compound  space group  system  method  mean atomic volume [Å³/atom]  experimental value
alpha′-InAg3  -  -  RPBE  19.7  volume = 17.79 Å³/atom (diffraction)
NiAs-type nickel bismuthide  -  -  SCAN  19.1  -
CuAu-ordered GaP0.5As0.5  P-4m2  -1% biaxial strain in the (001) plane  DFT (r2SCAN)  21.4  -
AlNbTiC  P-6m2  -  SevenNet-l3i5 (machine-learned potential)  14.4  -
cubic zirconium nitride  -  +1.2% biaxial strain in the (001) plane  DFT-PBE  12.4  unstrained ZrN (Fm-3m): volume = 11.99 Å³/atom (diffraction)
RhNaTl2F6  Fm-3m  -  DFT (r2SCAN)  15.2  volume = 15.49 Å³/atom (diffraction)
Al2InNAs2  I-4m2  +2% biaxial strain in the (001) plane  PET-OMat-S (machine-learned potential)  19.9  -
AlB2N2P  P3m1  -  LAK  9.7  -